Compound, Space group, Theory, Result, observed
ordered Cs0.5RbNa0.5WO4, "P-3m1, No. 164", DFT (r2SCAN), magnetic moment 0.00 μB/atom, -
aurostibite (AuSb2), -, DFT (r2SCAN), volume 25.4 Å³/atom, volume = 24.60 Å³/atom (diffraction)